DFT-PBE run on NbWTi2O8 [P2/m, monoclinic] finished: DOS within ~0.4 eV of EF = 0.520 states/eV per atom
DFT-PBEsol run on LaMn2Si2 [I4/mmm] finished: magnetic moment per atom = 0.68 μB/atom [expt.: net moment 0.688 μB/atom (give or take 0.08, the ferromagnetic component of a canted order, at 3 K, by neutron diffraction, on a powder)]
PBE+D3(BJ) run on WS2 [P6_3/mmc, hexagonal], -1% biaxial strain in the (0001) plane finished: atomic volume = 17.1 Å³/atom [expt.: unstrained WS2 (P63/mmc): volume 17.68 Å³/atom (diffraction)]
MACE-MPA-0 (machine-learned potential) run on B2 TiRu [Pm-3m, cubic] finished: Voigt–Reuss–Hill shear modulus = 101.9 GPa, E_Hill = 266.7 GPa, C11 = 418.4 GPa, C12 = 138.4 GPa, C44 = 82.26 GPa, Poisson's ratio from the Hill-averaged bulk and shear moduli = 0.308
revTPSS run on Sn3Ge8C [Pm, monoclinic] finished: formation energy from the elements = 0.22 eV atom⁻¹
DFT (LDA) run on WMoIrAg [Pmm2, orthorhombic], -1.6% uniaxial strain along [100] finished: DOS within ~0.2 eV of EF = 0.660 states/eV per atom, avg. Fermi velocity vF = 4.121 10⁵ m/s, applied uniaxial stress (σ > 0 for tension) = -7.474 GPa
PBE+D3(BJ) run on AlB5N5As [Cm, monoclinic] finished: atomic volume = 12.3 Å³/atom
DFT-PBEsol run on HfTaNbSi3 [I4mm, tetragonal] finished: ρ0 × λ (∥ c) = 10.11 10⁻¹⁶ Ω m²
MACE-MPA-0 (machine-learned potential) run on CdSnSe2 [P4mm, tetragonal] (remark: doubtful: it includes the strain energy of another functional's geometry) finished: formation energy from the elements = -0.26 eV atom⁻¹
DFT-PBE run on BiInSe3, freestanding sheet (remark: doubtful: the gap is so narrow that the bands may be crossed or inverted) finished: calculated smallest direct gap = 0.620 eV
DFT (LDA) run on Al2O2Se [I4/mmm, tetragonal] (remark: doubtful: the cell is unstable against strain in DFT) finished: C11 = 248.3 GPa, C12 = 165.8 GPa, C13 = 40.62 GPa, C33 = 200.0 GPa, C44 = -33.20 GPa
DFT-PBE run on rutile GeO2 finished: C33 = 495.6 GPa, C44 = 130.2 GPa, Poisson's ratio from the Hill-averaged bulk and shear moduli = 0.248, polycrystalline P-wave velocity = 7.841 km s⁻¹, shear sound speed (polycrystalline) = 4.538 km s⁻¹, ΘD (elastic) = 701.8 K [expt.: C33 599.4 GPa (rutile structure, 298 K), C44 161.5 GPa (rutile structure, 298 K), Poisson's ratio 0.26 (tetragonal), longitudinal speed of sound 8.56 km/s (rutile, 293 K, Hill average of single-crystal elastic constants, ultrasonic pulse), transverse speed of sound 4.85 km/s (rutile, polycrystal), Debye temperature 870 K (tetragonal)]
PET-OMat-S (machine-learned potential) run on CdHgSTe [R3m, rhombohedral] finished: Voigt–Reuss–Hill shear modulus = 10.29 GPa, E_Hill = 28.30 GPa, C11 = 56.83 GPa, C12 = 27.49 GPa, C13 = 25.76 GPa, C33 = 70.13 GPa
PET-MAD-S 1.6 (machine-learned potential) run on NbWMoSi6 [Fmm2] finished: lowest Γ-point phonon frequency excluding acoustic modes (imaginary reported as negative) = 151.5 cm⁻¹
rVV10 run on GeBi4Te7 [P-3m1, trigonal], at 6 GPa finished: calculated bandgap energy = 0.31 eV [expt.: GeBi4Te7 (P-3m1) at ambient pressure: band gap 0.21 eV (electrical resistivity)]
PBEsol0 run on zinc-blende CdSe, +2% biaxial strain in the (001) plane finished: calculated bandgap energy = 1.72 eV [expt.: unstrained CdSe (zincblende, F-43m): band gap 1.7 eV (300 K)]